Simulation summary

## Li3NiCoMnO6 (C2)
DFT (PBE) results
remark: in its own antiferromagnetic order
net magnetization: 0.00 Bohr magnetons per atom

## uranium trisilicide (Pm-3m)
DFT-LDA results
net magnetization: 0.00 Bohr magnetons per atom

## A15 V3Ge (Pm-3n)
rVV10 results
net magnetization: 0.00 Bohr magnetons per atom

## Mn2Sc Laves phase
r²SCANh results
net magnetization: 0.01 Bohr magnetons per atom

## CeRu4P12 (Im-3)
r²SCAN+rVV10 results
remark: in its own antiferromagnetic order
net magnetization: 0.00 Bohr magnetons per atom

## Ru2USi2 (I4/mmm)
SCAN results
net magnetization: 0.46 Bohr magnetons per atom

## full-Heusler GaVMn2
revTPSS results
net magnetization: 0.49 Bohr magnetons per atom
measured: net moment = 0.47 μB/atom (at 5 K, on a polycrystal)

## trinickel phosphide (I-4)
rVV10 results
net magnetization: 0.00 Bohr magnetons per atom